Simulation summary

Li2PdH4 in #139 / SCAN (remark: doubtful: it includes the strain energy of another functional's geometry) / E_form: -0.38 eV per atom
BaSrZrNbO6 in F-43m, neutral Sr-on-Ba antisite, 40-atom cell / GGA-PBEsol (remark: doubtful) / D(E) averaged from about 0.4 eV below to about 0.4 eV above EF: 0.195 states/eV per atom
Mg3CdH2F6 in #12 / GGA-PBEsol (remark: doubtful: the cell and its end members may not have kept one structure) / mixing energy relative to Mg3CdF8 and Mg3CdH8 in the Cmmm structure: -28.61 meV/atom
marcasite-type RuAs2 in #58, neutral missing arsenic atom, in the ruthenium-rich limit, using a cell of 24 atoms / GGA-PBEsol / energy of formation: 2.91 eV
HgMnO3 in #221, silver incorporated on the mercury sublattice, doped with 25% silver / r²SCAN (remark: doubtful) / D(E) averaged from about 0.4 eV below to about 0.4 eV above EF: 0.333 states/eV per atom / spin polarisation of the electronic states near the Fermi level: 0.58 %
LiCu2P2 in #139 / GGA-PBE / average volume per atom: 14.6 Å³/atom [experimental value: volume = 14.43 Å³/atom (diffraction)]
CrBr3 in #148, sheet, 1L / r²SCAN / ionization potential (IP): 6.96 eV
ZnCd4S4Se in #8 / GGA-PBE / CBM effective mass: 0.12 m0